First-principles data

A neutral Mo vacancy in TaMoS4 [P-6m2] (under +1% of biaxial strain in the (0001) plane, 24-atom cell, from the pure elements) was studied in PBE+D3(BJ), where its defect formation energy equals 6.76 eV.
Within PBEsol, a (100)-oriented surface of Ga2Al3Sb5 [Imm2] (8.7 Å thick layer) is found to have an ionization energy of 4.74 eV.
Mn_Fe (site 1 of 4) in Fe7Co4Ni3 [P4/mmm] (x_Mn = 14.3%) was studied in PBE, where its density of states within about 0.4 eV of the Fermi level equals 0.942 states/eV per atom, its spin polarisation near the Fermi level equals -56.99 %, its net spin moment of the cell equals 29.25 μB and its largest spin moment on one atom equals 3.228 μB.
Within PBEsol, Sn_P in CaCd2P2 [P-3m1] (1-in-12 replacement) is found to have a lattice constant a of 4.273 Å, a lattice constant c of 6.986 Å, a mean distance from the doped site to its 7 nearest neighbours of 2.900 Å and a change in volume per atom of 2.149 %.
cubic K2SiF6 [Fm-3m] was studied in HSE06@PBE, where its calculated smallest direct gap equals 9.449 eV. Experimentally, K2SiF6 (Fm-3m) has an optical gap of 9.6 eV (powder, 7.3 K, exciton peak in synchrotron VUV luminescence excitation spectrum).
C16 Zr2Ni was studied in PBE, where its density of states within about 0.2 eV of the Fermi level equals 1.089 states/eV per atom.
A sheet of Sn3PbS2Se2 was studied in PET-OMat-S (machine-learned potential), where its energy of mixing from Sn2SSe and Pb2SSe as such sheets equals 5.260 meV/atom.
A (111)-oriented surface of body-centered cubic tantalum (10.4 Å thick layer) was studied in PET-OMAD-S (machine-learned potential), where its surface energy equals 2.85 J/m2. Experimentally, Ta (Im-3m) has a mean surface energy of 2.5 J/m² (solid-vapor, at the melting point).
A (001)-oriented surface of B1 tantalum carbide (8.9 Å thick layer) was studied in PBEsol, where its surface energy equals 1.88 J/m2. When TaC (phase not stated) is measured, the mean surface energy is 1.29 J/m² (1373 K).
Sn2GeSeTe2 [P3m1] was studied in PET-OMat-S (machine-learned potential), where its volume equals 30.0 Å³/atom.
Y2ScAlN4 [R3m] was studied in PBEsol (remark: without LO-TO splitting), where its top optical phonon equals 637 cm-1.
Within PBE, the (100) surface of GaAl2As3 [I-4m2] (6.1 Å film) is found to have a mean distance to the nearest neighbour of 2.475 Å, a distance between the film's outermost nuclei of 4.561 Å and a shortest distance between two atoms of 2.454 Å.
A neutral Fe vacancy (next to 2 Co and 6 Fe) in Fe7Co [Im-3m] (32-atom cell) was studied in PBE (remark: doubtful), where its net spin moment of the cell equals 73.53 μB.
As_Si in WSiGe [Cmmm] (1-in-12 replacement) was studied in PET-OMat-S (machine-learned potential), where its substitution energy equals 0.90 eV.
Within r2SCAN, Zr_Hf^{×} in Hf3ZrNb4N8 [P-6m2] (32-site supercell) is found to have a density of states within about 0.4 eV of the Fermi level of 0.359 states/eV per atom.
A (11-20)-oriented surface of Na2Li2TeSe [R3m] (4.7 Å thick layer) was studied in HSE06@PBE, where its ionization energy equals 4.90 eV.
Sn_Te^{×} in Sn2S2SeTe [P3m1] (24-atom supercell, -0.75% in-plane biaxial strain, (0001)-oriented in the ordered crystal's frame) was studied in LDA, where its density of states within about 0.4 eV of the Fermi level equals 0.338 states/eV per atom.
Within PBEsol, LuGa3 [Pm-3m] (remark: doubtful) is found to have a mean Fermi velocity of 7.446 10⁵ m/s.
Na3LiC2O6 [Cm] was studied in PBE, where its volume equals 12.1 Å³/atom.
Within LDA, Sn substituting for Ga in GaP [R3m] (under +1.6% of biaxial strain in the (111) plane, 1 in 16) is found to have a substitution energy of 1.41 eV.
A (11-20)-oriented surface of InAuPdSn [P3m1] (4.2 Å thick layer) was studied in PBE, where its work function equals 4.26 eV.
Within TPSS, Y4HfTi2SnO14 [C2/m] is found to have an energy of formation of -3.28 eV/atom.
V_O^{×} (next to 2 Ta and 1 W) in WTaO4 [P-42_1m] (24-site supercell) was studied in revPBE, where its density of states within about 0.4 eV of the Fermi level equals 0.376 states/eV per atom.
Within r2SCAN+D4, a (100)-oriented surface of MgZn4S5 [Imm2] (7.6 Å thick layer) (remark: doubtful: it includes the strain energy of another functional's geometry) is found to have a surface energy of 0.66 J/m2.